NaMgBO3 (C2/c): calculated and measured properties

Volume. Measurements give 10.02 Å³/atom (295 K, diffraction). Calculations give 10.38 Å³/atom with MACE-MPA-0 (machine-learned potential), 9.98 Å³/atom with HSE06, 9.919 Å³/atom with SevenNet-l3i5+D3(BJ) (machine-learned potential), 10.33 Å³/atom with CHGNet 0.3.0 (machine-learned potential), 9.787 Å³/atom with r²SCAN+D3(BJ)-ATM, 9.985 Å³/atom with PBEsol, 9.89 Å³/atom with r2SCAN, 10.34 Å³/atom with PBE, 9.729 Å³/atom with r²SCAN+rVV10, 9.98 Å³/atom with the RPA on the volume (on PBEsol's orbitals) and 9.617 Å³/atom with LDA.